Computed values

1. magnesium metasilicate post-perovskite, Bi-on-Si substitution, 1 of 6 replaced: PBEsol lattice constant a 2.994 Å, lattice constant b 10.03 Å, lattice constant c 7.116 Å, mean distance from the doped site to its 6 nearest neighbours 2.294 Å, change in volume per atom 24.88 %
2. GaInS$_{3}$ (P6$_{1}$, #169), Sn-on-In substitution, 1 of 6 replaced: r2SCAN lattice constant a 6.804 Å, lattice constant c 18.09 Å, mean distance from the doped site to its 5 nearest neighbours 2.684 Å, change in volume per atom 0.822 %
3. Pr$_{2}$NBi (P4/nmm, #129): PBEsol lattice constant a 4.619 Å, lattice constant c 9.086 Å, density 8.649 g/cm³, mean distance to the nearest neighbour 2.517 Å, shortest distance between two atoms 2.170 Å [observed: a = 4.718, c = 9.295 Å]
4. bismuth orthotantalate (BiTaO$_{4}$) (P$\bar{1}$, #2), Zn-on-Bi substitution (site 2 of 2), 1 of 4 replaced: PBEsol lattice constant a 5.453 Å, lattice constant b 7.676 Å, lattice constant c 7.705 Å, mean distance from the doped site to its 7 nearest neighbours 2.462 Å, change in volume per atom -1.910 %
5. hexagonal tungsten silicide: r2SCAN lattice constant a 4.580 Å, lattice constant c 6.614 Å [observed: a = 4.614, c = 6.414 Å (CrSi2 type, hexagonal, 300 K)]
6. Mo$_{2}$Zn$_{3}$O$_{9}$ (P2$_{1}$/m, #11), Cu-on-Zn substitution (site 3 of 3), 1 of 6 replaced: r2SCAN lattice constant a 7.753 Å, lattice constant b 7.028 Å, lattice constant c 8.377 Å, mean distance from the doped site to its 5 nearest neighbours 2.012 Å, change in volume per atom -0.458 %
7. NbTa$_{2}$VC$_{4}$ (I$\bar{4}$m2, #119): r2SCAN lattice constant a 4.412 Å, lattice constant c 8.797 Å
8. BaCa2Mg9 (R-3m), Ti substituting for Ca, 16.7% Ti: PBEsol lattice constant a 6.167 Å, lattice constant c 29.88 Å, mean distance from the doped site to its 16 nearest neighbours 3.579 Å, change in volume per atom -2.442 %
9. GaBi$_{3}$O$_{6}$ (P2$_{1}$/c, #14): PBEsol lattice constant a 5.512 Å, lattice constant b 6.165 Å, lattice constant c 9.726 Å
10. IrNb$_{3}$ (Pm$\bar{3}$n, #223), Ga-on-Ir substitution, x_Ga = 6.25%: r2SCAN lattice constant a 5.148 Å, mean distance from the doped site to its 12 nearest neighbours 2.876 Å, change in volume per atom -0.051 %
11. Ga2PSb (Pmn21): r2SCAN lattice constant a 4.081 Å, lattice constant b 7.086 Å, lattice constant c 6.700 Å, density 5.008 g/cm³, mean distance to the nearest neighbour 2.430 Å, mean distance from Ga to its 4 nearest neighbours 2.512 Å
12. Al$_{5}$Mo (R$\bar{3}$c, #167), Ag-on-Mo substitution, x_Ag = 25%: r2SCAN lattice constant a 4.925 Å, lattice constant c 26.53 Å, mean distance from the doped site to its 12 nearest neighbours 2.832 Å, change in volume per atom 2.171 %
13. ZnCoIr$_{2}$ (Cm, #8), In-on-Zn substitution, 1 of 9 replaced: PBEsol lattice constant a 4.679 Å, lattice constant b 2.703 Å, lattice constant c 8.535 Å, mean distance from the doped site to its 12 nearest neighbours 2.737 Å, change in volume per atom 1.232 %
14. Ga$_{3}$InP$_{2}$Sb$_{2}$ (R3m, #160): r2SCAN lattice constant a 4.163 Å, lattice constant c 41.29 Å
15. GaIn$_{4}$P$_{2}$As$_{3}$ (P1, #1), Ge-on-P substitution (next to 1 Ga and 3 In), 1 of 6 replaced: r2SCAN lattice constant a 4.180 Å, lattice constant b 5.957 Å, lattice constant c 11.17 Å, mean distance from the doped site to its 4 nearest neighbours 2.549 Å, change in volume per atom 0.760 %
16. CaRuPd2Ga4 (R-3m), Sr substituting for Ca, 1 in 4: r2SCAN lattice constant a 4.221 Å, lattice constant c 27.36 Å, mean distance from the doped site to its 6 nearest neighbours 3.155 Å, change in volume per atom 1.421 %
17. Mn4Co5Ga (P4/mmm), Si substituting for Ga, 1 in 4: PBEsol lattice constant a 2.821 Å, lattice constant c 13.96 Å, mean distance from the doped site to its 8 nearest neighbours 2.403 Å, change in volume per atom -0.396 %
18. SnGe$_{3}$SeTe$_{3}$ (Cm, #8): HSE06 lattice constant a 14.13 Å, lattice constant b 4.191 Å, lattice constant c 7.709 Å
19. V$_{6}$Ta$_{7}$ (R$\bar{3}$m, #166): r2SCAN lattice constant a 5.054 Å, lattice constant c 28.20 Å, density 12.56 g/cm³, mean distance to the nearest neighbour 2.632 Å, shortest distance between two atoms 2.482 Å
20. Ga$_{4}$In$_{2}$Te$_{5}$Se, As-on-Te substitution (site 3 of 5) in a sheet, 1 of 15 replaced: r2SCAN lattice constant a 4.129 Å, lattice constant b 23.85 Å, height between the outermost atoms 5.443 Å, mean distance from the doped site to its 3 nearest neighbours 2.619 Å, change in area per atom -1.414 %
21. rhombohedral AlBiO$_{3}$ (R3c, #161), P-on-Al substitution, x_P = 12.5%: r2SCAN lattice constant a 5.433 Å, lattice constant c 13.63 Å, mean distance from the doped site to its 6 nearest neighbours 2.099 Å, change in volume per atom 4.382 %
22. Cs2ThBr5I (I4mm): HSE06 lattice constant a 8.209 Å, lattice constant c 11.78 Å
23. SnSi$_{6}$Ge$_{7}$ (Cm, #8): r2SCAN lattice constant a 17.34 Å, lattice constant b 3.977 Å, lattice constant c 9.734 Å
24. ScRhGe (Pnma), Y substituting for Sc, 1 in 8: r2SCAN lattice constant a 6.603 Å, lattice constant b 4.151 Å, lattice constant c 7.405 Å, mean distance from the doped site to its 16 nearest neighbours 3.154 Å, change in volume per atom 1.667 %